Computed values

* In4GaP5 (Imm2), -1.5% uniaxial strain along [001]: PBEsol theoretical Eg (direct) 0.718 eV; vs lab value: unstrained Ga0.2In0.8P (alloy, F-43m): band gap 1.54 eV (single crystal, 300 K, direct, absorption)
* NbTaAg₂O₆ (R3), +2% (0001) biaxial strain: PBE relative change in the (0001) interplanar spacing -1.842 %
* BaSrTi2O6 (R3m), +1% biaxial strain in the (0001) plane: PBEsol directionally averaged hole effective mass (harmonic mean) 1.225 m0, total energy per atom referenced to zero strain 2.378 meV per atom, average in-plane stress (tensile positive) 3.335 GPa
* Ti2PtNiSi2 (P21/m): MACE-MPA-0 (machine-learned potential) formation energy -0.93 eV atom⁻¹
* WPbS₂Se₂ (P2/m): rev-vdW-DF2 ρ_calc 7.372 g/cm3, average nearest-neighbour interatomic distance 2.525 Å, lattice parameter a 5.657 Å, unit cell dimension b 3.393 Å, length of lattice vector c 7.259 Å, β angle of the conventional unit cell 97.60 deg
* θ-Al₂O₃ (C2/m), uniaxial strain ∥ [010]: +0.5%: rigid-ion Morse (force field) (remark: without LO-TO splitting) ω_max(Γ) 931 cm^-1; vs lab value: unstrained Al2O3 (corundum, R-3c): highest zone-centre phonon 751 cm⁻¹ (ceramic, Raman backscattering)
* ScGa3N4 (Pm-3m), +0.5% biaxial strain in the (110) plane: PBEsol lowest zone-center optical phonon frequency (negative if imaginary) 128.8 cm^-1
* In2GaAlN4 (Cm): GW (G₀W₀@PBE) theoretical band gap 1.35 eV
* SnZrBa₂O₆ (P4/mmm), +3% biaxial (100) strain at constant perpendicular cell length: PBEsol theoretical band gap 1.56 eV; vs lab value: unstrained BaZr0.5Sn0.5O3 (alloy, Pm-3m): band gap 4.2 eV (UV-vis diffuse reflectance at room temperature)
* Ti₂ZrBa₃O₉ (P3̄m1): r²SCAN single-crystal elastic constant C33 325.0 GPa, single-crystal elastic constant C44 108.5 GPa
* CdLiH₂ (P4/mmm), at 2.5 GPa: r²SCAN lattice parameter a 3.894 Å, length of lattice vector c 2.963 Å, ρ_calc 4.487 g/cm3, average nearest-neighbour interatomic distance 2.072 Å, shortest Cd–X distance (X in the first shell) 1.947 Å, longest center-to-vertex distance in the Cd coordination polyhedron 1.947 Å
* BaPd2P2 (P4/mmm): PBEsol volume 20.1 Å^3/atom
* cubic In₂ZnS₄: PBE theoretical Eg (direct) 1.151 eV; vs lab value: In2ZnS4 (P63mc): band gap 2.46 eV (powder, diffuse reflectance)
* CsCl-type CuTi: LDA (remark: doubtful: it includes the strain energy of another functional's geometry) relative energy vs. the C2/m polymorph -67.79 meV per atom
* VZrN₂ (R3̄m): PBEsol density of states within about 0.2 eV of the Fermi energy 0.481 states/eV per atom, ⟨vF⟩ 4.531 10⁵ m/s
* TiSiC2 (P63mc): MACE-MPA-0 (machine-learned potential) K0 135 GPa
* InGaSb2 (P3m1): PET-OMat-S (machine-learned potential) Voigt–Reuss–Hill shear modulus 21.03 GPa, Young's modulus E in the Hill approximation 53.52 GPa, single-crystal elastic constant C11 68.45 GPa, single-crystal elastic constant C12 27.99 GPa, single-crystal elastic constant C13 19.26 GPa, single-crystal elastic constant C33 83.29 GPa
* HfNb5N6 (P-6m2), +2.4% uniaxial strain along [11-20]: PBEsol ⟨ε⊥⟩ -0.549 %
* GaInP₂ (Cm), -0.5% (001) biaxial strain: PBEsol total energy per atom referenced to zero strain 0.506 meV per atom, average in-plane stress (tensile positive) -0.660 GPa
* hexagonal Laves phase Mg₂Ca: PBEsol ρ_calc 1.778 g/cm3, average nearest-neighbour interatomic distance 3.225 Å
* VWO₄ (Cmmm), uniaxial strain ∥ [100]: +1.2%: WC theoretical band gap 0.00 eV
* shandite-type In₂Co₃S₂: PET-OMat-S (machine-learned potential) volume 15.9 Å^3/atom; vs lab value: volume 15.93 Å³/atom (diffraction)
* TiTaSi₄ (Amm2): PET-OMAD-S (machine-learned potential) formation energy -0.55 eV atom⁻¹
* CdZnP₂S₆, 2D sheet, -1% in-plane biaxial strain: PBE E_vac − E_VBM 6.15 eV